Computed values

When Nb2CSe2 in R-3m is calculated with r2SCAN+D4, the V/N is 17.5 Å³ per atom.

We ran r2SCAN, of the electrons alone on NbS$_2$ICl in No. 2 and found that its n is 2.375 and its optical anisotropy Δn is 0.496.

When ThPtGa in No. 189 is calculated with phonons alone in PBEsol, at 300 K, the electron mean free path λ (300 K) is 8.6 nm.

We ran HSE06 on double perovskite Ba$_2$ScSbO$_6$ and found that its calculated E$_{gap}$ is 5.35 eV. Experimentally, it has a band gap of 4.2 eV (powder, diffuse reflectance).

When KIrAs in No. 129 is calculated with PBEsol, the ρ(300 K) for 8 nm × 8 nm wire is 58.6 uOhm cm.

When K$_2$Mn$_2$AsP in No. 99 is calculated with r2SCAN, the net spin moment is 0.00 Bohr magnetons per atom.

When Li2MgSn2 in I4/mmm (wavelength: 300, thickness: 10) is calculated with PBE, the C* is 14, the solar-weighted absorptance of a planar surface is 26 %, the VLT of a 10 nm film is 31 % and the width of the photon-energy range with indefinite permittivity is 0.36 eV.

When SbSiSe$_3$ in No. 148 is calculated with r2SCAN+rVV10, the D$_{calc}$ is 4.86 g/cc, the E$_{hull}$ (compound itself excluded from the hull) is 24 meV atom⁻¹ and the cohesive energy E$_c$ is 3.52 eV/atom.

When wurtzite AlN in No. 186 is calculated with G0W0@r2SCAN, the minimum direct G0W0 band gap (r2SCAN starting point) is 6.36 eV and the energy difference between the lowest direct and fundamental quasiparticle gaps (G₀W₀, r²SCAN starting point) is 0.00 eV. Measurements on AlN (P63mc) find a band gap of 6.2 eV (wurtzite, 300 K, direct).

We ran PBEsol on B11 TiAg in P4/nmm and found that its phonon-limited resistivity along the most conductive direction at room temperature is 9.12 uOhm cm, its ratio of the largest to the smallest principal resistivity is 1.67, its electron-phonon resistivity at 77 K in the Ziman approximation is 1.67 uOhm cm, its phonon-limited temperature coefficient of resistivity α (300 K) is 0.36 % per K, its Drude scattering time τ at room temperature is 25.0 fs and its PBEsol plasma energy is 4.32 eV.

When KInCl$_3$ in No. 149 is calculated with r2SCAN, the V/N is 36.0 Å³ per atom.

We ran PBEsol, quasi-harmonic to first order on SrLaNi4P4 in Cmmm and found that its orientationally averaged linear TEC α at room temperature (GGA-PBEsol) is 16.4 ×10⁻⁶ K⁻¹, its average linear thermal expansion coefficient from 300 to 1000 K calculated with PBEsol is 17.4 ×10⁻⁶ K⁻¹, its average Grüneisen parameter at room temperature (PBEsol) is 2.11 and its α$_V$ B$_T$ (300 K, PBEsol) is 5.40 MPa/K.